Simulation summary

Task: estimate the PET-MAD, on structures that it relaxed and DFT didn't result for the (31-2) facet of Hf3Mo2C4 (C2/m) (remark: on (31−2), with the saddle 0.49 eV below the gas).
Answer: MLIP activation barrier E_a for N2 dissociation from the gas phase at MLIP-optimized geometries 0.00 eV

Task: estimate the r2SCAN meta-GGA result for the (011) surface of BaPd2Si (Pnma).
Answer: surface energy 0.46 J/m²

Q: What does r2SCAN+rVV10 give for CsRh2As2 (I4/mmm)?
A: The formation energy per atom is -0.72 eV atom⁻¹.

Q: What does DD-RSH-CAM, with the vacuum from r2SCAN+rVV10 give for the (10-1) surface of PbSnP2S6 (P21)?
A: The IP (DD-RSH-CAM) is 5.94 eV and the electron affinity (EA) from the DD-RSH-CAM hybrid functional is 3.41 eV.

Q: What does DFT (PBE) give for NaBaBO3 (C2/m)?
A: The V/N is 13.9 Å³/atom.
Measurements on it find a volume of 13.52 Å³/atom (296 K, diffraction).

Task: estimate the DFT (PBE) result for RbLaRu4As4 (P4/mmm).
Answer: density 7.18 g cm⁻³, ΔE vs. competing phases -6 meV atom⁻¹, cohesive energy 4.97 eV atom⁻¹ and Fermi-level density of states 0.43 per eV per atom

Task: estimate the r2SCAN+rVV10 result for tetragonal Na3SbS4 (P-42_1c).
Answer: calculated energy band gap 2.38 eV

Task: estimate the r2SCAN+rVV10 result for HfS3 (P2_1/m).
Answer: magnetization M 0.00 μ_B/atom

Q: What does r2SCAN meta-GGA give for LaInI (R-3m)?
A: The density is 5.54 g cm⁻³, the ΔE vs. competing phases is -49 meV atom⁻¹ and the cohesive energy is 3.75 eV atom⁻¹.

Q: What does a learned potential, on slabs that it relaxed and DFT didn't give for Eu2NH2 (P-3m1) (face: (0 0 1))?
A: The mean surface energy γ of the equilibrium morphology (slabs relaxed by ML force field, not by DFT) is 0.56 J/m², the fractional contribution of the dominant facet family to the Wulff surface area, using MLFF-relaxed rather than DFT-relaxed slabs is 74 %, the flatness of the equilibrium crystal shape from slabs relaxed with a machine-learning potential rather than DFT is 1.32, the equilibrium morphology elongation (slabs optimised with an ML potential, not with DFT) is 1, the sphericity of the equilibrium crystal shape from slabs relaxed with a machine-learning potential rather than DFT is 0.84 and the proportion of the equilibrium habit covered by {001} faces, based on MLP-relaxed slabs without DFT re-relaxation is 26 %.

Task: estimate the r2SCAN meta-GGA result for the (100) facet of PrBS3 (Pna2_1) (different surface termination).
Answer: surface energy 0.96 J/m²

Q: What does r2SCAN meta-GGA give for GdRh2B2C (I4/mmm)?
A: The V/N is 12.4 Å³/atom.

Task: estimate the r2SCAN meta-GGA result for Zr5Ni2 (Cmmm) (NSP calculation).
Answer: formation energy per atom -0.18 eV atom⁻¹

Task: estimate the DFT (PBE) result for the N-segregated Σ5(310) GB in V.
Answer: grain boundary formation energy 0.834 J/m², average segregation energy -0.574 eV per solute, grain-boundary embrittlement energy E_emb -0.220 eV per solute and energy of segregation of the least tightly bound solute -0.574 eV

Q: What does r2SCAN meta-GGA give for Mg3SbAs (P3m1)?
A: The V/N is 23.7 Å³/atom.

Task: estimate the r2SCAN+rVV10 result for Th2PaO5Te (P4/nmm).
Answer: V/N 17.0 Å³/atom